SrAl2PbO6 (space group P4/mmm, #123); SevenNet-l3i5 (machine-learned potential) (remark: without LO-TO splitting); highest zone-center phonon frequency: 648 cm-1
Pd3Au3In2 (space group R-3m, #166); MACE-MPA-0 (machine-learned potential) (remark: without LO-TO splitting); highest zone-center phonon frequency: 154 cm-1
ZnLi (space group Pm-3m); optB86b-vdW (remark: without LO-TO splitting); highest zone-center phonon frequency: 339 cm-1
CdZn2Se3 (space group P3m1), +1.5% uniaxial strain along [11-20]; PBE (remark: without LO-TO splitting); highest zone-center phonon frequency: 225 cm-1
Pb2Ge5C (space group P3m1); MACE-MPA-0 (machine-learned potential) (remark: without LO-TO splitting); highest zone-center phonon frequency: 383 cm-1
B1 zirconium monocarbide; SevenNet-l3i5 (machine-learned potential) (remark: without LO-TO splitting); highest zone-center phonon frequency: 295 cm-1; vs expt.: zone-centre TO phonon 13 THz (zone-centre optical mode, TO and LO not distinguished)
wurtzite BAs (space group P63mc); GFN1-xTB (tight binding) (remark: without LO-TO splitting); highest zone-center phonon frequency: 709 cm-1; vs expt.: BAs (zinc blende, F-43m): highest zone-centre phonon 698 cm⁻¹ (single crystal, 294 K, Raman spectroscopy)
wurtzite AlSb (space group P63mc), +2.4% biaxial strain in the (0001) plane, other dimensions held; PBE (remark: without LO-TO splitting); highest zone-center phonon frequency: 298 cm-1; vs expt.: unstrained AlSb (F-43m): highest zone-centre phonon 319 cm⁻¹ (infrared reststrahlen reflectivity)
GaAl2N2Sb (space group P3m1, #156); LDA (remark: without LO-TO splitting); highest zone-center phonon frequency: 711 cm-1
FeO (space group Fm-3m); MACE-MPA-0 (machine-learned potential) (remark: without LO-TO splitting); highest zone-center phonon frequency: 231 cm-1; vs expt.: highest zone-centre phonon 320 cm⁻¹ (rock salt, inelastic neutron scattering)
KBr (potassium bromide) (space group Pm-3m, #221); optB88-vdW (remark: without LO-TO splitting); highest zone-center phonon frequency: 104 cm-1; vs expt.: KBr (Fm-3m): highest zone-centre phonon 115 cm⁻¹ (film, far-infrared transmission)
Ba2OCl2 (space group Ibam, #72); MACE-MPA-0 (machine-learned potential) (remark: without LO-TO splitting); highest zone-center phonon frequency: 402 cm-1
MgEr (space group Pm-3m); PBEsol (remark: without LO-TO splitting); highest zone-center phonon frequency: 207 cm-1
rock-salt TiN (space group Fm-3m), +1.5% biaxial strain in the (001) plane, other dimensions held; GFN1-xTB (tight binding) (remark: without LO-TO splitting); highest zone-center phonon frequency: 280 cm-1
hexagonal-diamond Ge (space group P63/mmc), +1.6% uniaxial strain along [11-20]; GFN1-xTB (tight binding) (remark: without LO-TO splitting); highest zone-center phonon frequency: 229 cm-1; vs expt.: unstrained Ge (4-layer polytype, P63/mmc): highest zone-centre phonon 299 cm⁻¹ (powder, Raman)
Cu2SSe (space group P3m1); PET-OMat-S (machine-learned potential) (remark: without LO-TO splitting); highest zone-center phonon frequency: 336 cm-1
MoSSe (space group P-6m2, #187), under biaxial strain of +1.5% in the (0001) plane, other dimensions fixed; GFN1-xTB (tight binding) (remark: doubtful: it relaxed to a cell whose proportions differ from the given one's by over 8%; without LO-TO splitting); highest zone-center phonon frequency: 381 cm-1; vs expt.: MoSSe (P3m1): highest zone-centre phonon 442 cm⁻¹ (film, 1 layer, 10 K, Raman)
GeYSbS4 (space group I-4m2, #119); MACE-MPA-0 (machine-learned potential) (remark: without LO-TO splitting); highest zone-center phonon frequency: 241 cm-1
Ti2Mo2Co5Ni (space group P4/mmm, #123); SevenNet-0 (machine-learned potential) (remark: without LO-TO splitting); highest zone-center phonon frequency: 246 cm-1
LiH (space group Fm-3m); LDA (remark: without LO-TO splitting); highest zone-center phonon frequency: 666 cm-1; vs expt.: highest zone-centre phonon 592.4 cm⁻¹
Ga2NP (space group P3m1, #156); PBEsol (remark: without LO-TO splitting); highest zone-center phonon frequency: 562 cm-1
NaLaTiO4 (space group I4mm, #107); SevenNet-l3i5 (machine-learned potential) (remark: without LO-TO splitting); highest zone-center phonon frequency: 666 cm-1
Al2NP (space group P3m1); MACE-MPA-0 (machine-learned potential) (remark: without LO-TO splitting); highest zone-center phonon frequency: 642 cm-1
CdAgCu2 (space group P4/mmm, #123); PBE (remark: doubtful: it relaxed to a cell whose proportions differ from the given one's by over 8%; without LO-TO splitting); highest zone-center phonon frequency: 206 cm-1
cubic CsO4Cl (space group F-43m), +3.6% biaxial strain in the (111) plane; SevenNet-l3i5 (machine-learned potential) (remark: without LO-TO splitting); highest zone-center phonon frequency: 1008 cm-1
MgI2 (magnesium iodide) (space group R-3m, #166), under biaxial strain of -2.4% in the (0001) plane, other dimensions fixed; PBE+D3(BJ) (remark: without LO-TO splitting); highest zone-center phonon frequency: 283 cm-1
Y2PbTiO6 (space group R32); optB88-vdW (remark: without LO-TO splitting); highest zone-center phonon frequency: 670 cm-1
CuP2 (copper diphosphide) (space group P21/c, #14), uniaxial strain ∥ [010]: +0.8%; PBEsol (remark: without LO-TO splitting); highest zone-center phonon frequency: 486 cm-1; vs expt.: CuP2 (monoclinic, P21/c): highest zone-centre phonon 496 cm⁻¹ (film, 300 K, Raman)
MgZnSe2 (space group R-3m), -2% uniaxial strain along [0001]; PET-OMat-S (machine-learned potential) (remark: without LO-TO splitting); highest zone-center phonon frequency: 257 cm-1
ordered Ga0.5Al0.5P (space group P-4m2, #115); PBEsol (remark: without LO-TO splitting); highest zone-center phonon frequency: 451 cm-1
orthorhombic silicon disulfide (space group Ibam, #72), pressure: 8 GPa; PBE+D3(BJ) (remark: without LO-TO splitting); highest zone-center phonon frequency: 643 cm-1; vs expt.: SiS2 (bulk chain structure of edge-sharing tetrahedra, Ibam) at ambient pressure: highest zone-centre phonon 630 cm⁻¹ (Raman)
ordered Mo0.5W0.5N (space group P4/mmm, #123); SevenNet-l3i5 (machine-learned potential) (remark: without LO-TO splitting); highest zone-center phonon frequency: 216 cm-1